First-principles data

| Formula | Symmetry | Case | Functional | Remark | Result | experiment |
|---|---|---|---|---|---|---|
| Mo4FeNiB4 | C2/m | - | SevenNet-l3i5 (machine-learned potential) | - | ΔHf -0.5 eV/atom | - |
| 4H-silicon carbide | - | uniaxially strained by +0.8% along [1-100] | DFT-PBEsol | - | lattice parameter along the a axis 3.101 Å; lattice parameter c 10.09 Å; ρ 3.187 g/cm³; nearest-neighbor distance averaged over all atoms 1.891 Å; distance from carbon to the closest atom in its first coordination shell 1.889 Å; distance from carbon to the furthest atom in its first coordination sphere 1.899 Å | unstrained SiC (4-layer polytype, P63mc): density 3.21 g/cm³ (ceramic, sintered, mixed 4H/6H, powder with 0.6 wt% O); unstrained SiC (4H, P63mc): a = 3.08 Å (may contain about 1 at% Al, X-ray diffraction) |
| Hf2ZrWC4 | C2/m | biaxially strained by -0.5% in the (100) plane | SevenNet-l3i5 (machine-learned potential) | - | mean atomic volume 12 A^3/atom | - |
| BaSrTiSnO6 | Pmm2 | - | hybrid DFT (HSE06) | - | calculated Eg (direct) 4.957 eV | - |
| NbW3S7Se | P3m1 | uniaxially strained by -0.8% along [11-20] | rev-vdW-DF2 | - | mean atomic volume 19 A^3/atom | - |
| InFeSe2 | I4/mcm | - | DFT-PBEsol | doubtful | average DOS within approximately ±0.2 eV of the Fermi level 0.921 states/eV per atom | - |
| SrPbAsI | Pmm2 | under 2 GPa | DFT (LDA) | - | mean atomic volume 40 A^3/atom | - |
| YTaAg3Ga3 | P-4m2 | biaxially strained by +1.5% in the (110) plane | DFT (r2SCAN) | - | mean atomic volume 19 A^3/atom | - |
| Cd5MgS6 | Cm | - | DFT (r2SCAN) | - | avg. NN distance at the Mg site (4 neighbors) 2.451 Å | - |
| Pt3Cd3Sn2 | Pm | uniaxially strained by +3% along [001] | PET-OMAD-S (machine-learned potential) | - | ΔE vs. the undeformed cell 1.019 meV per atom; stress along the uniaxial loading direction (positive for tension) 0.578 GPa | - |
| Na2Sn2O5 | P4/mmm | - | AM05 | doubtful: it includes the strain energy of another functional's geometry | ΔHf -1.4 eV/atom | - |
| RhCo | P3m1 | - | MACE-MPA-0 (machine-learned potential) | without LO-TO splitting | highest-frequency Γ mode without LO–TO splitting 253 cm⁻¹ | - |
| HfSn2GeO8 | P2/m | - | MACE-MPA-0+D3(BJ) (machine-learned potential) | - | ΔHf -2.3 eV/atom | - |
| TiTaO4 | R-3m | - | revPBE | - | average DOS within approximately ±0.2 eV of the Fermi level 0.675 states/eV per atom; degree of spin polarisation around EF 95.46 %; largest on-site spin moment 0.764 μB | - |
| Mn2Au5O6 | P-31m | - | DFT (r2SCAN) | - | net magnetization 0.0 μB/atom | - |
| SrCaRu2O6 | Imm2 | - | DFT-PBEsol | - | net magnetization 0.4 μB/atom | - |
| Ti2HfMoC4 | P2/m | +3.6% uniaxial strain along [001], other dimensions held | DFT-PBE | doubtful | ΔE vs. the undeformed cell 21.38 meV per atom | - |
| hübnerite (manganese tungstate) | - | spins antiparallel between neighbouring (001) planes | DFT-PBEsol | - | mean atomic volume 11 A^3/atom | MnWO4 (P2/c): volume 11.50 Å³/atom (diffraction) |
| Fe2Co2PdPtMnNi | R3m | under 6 GPa | DFT-PBE | - | volumetric strain -3.196 % | - |
| zinc silicon nitride (ZnSiN2) | P3m1 | (0001) in-plane biaxial strain of +2.25%, no out-of-plane cell relaxation | PBE0@PBE | - | calculated electronic band gap 2.5 eV | - |
| B2NP | P-4m2 | - | DFT (LDA) | - | ΔHf -0.5 eV/atom | - |
| InGaNSb | P3m1 | biaxially strained by -3% in the (0001) plane | DFT (LDA) | - | mean atomic volume 20 A^3/atom | - |
| MoTe2 | - | sheet, +2% biaxial strain in its plane | Stillinger-Weber (force field) | - | wavenumber of the lowest-lying optical phonon at the Brillouin zone centre (negative if imaginary) 117.0 cm⁻¹ | - |
| Sc2GaAlO6 | P-6m2 | biaxially strained by -3.6% in the (11-20) plane | DFT-PBEsol | doubtful | ΔE vs. the undeformed cell 26.78 meV per atom | - |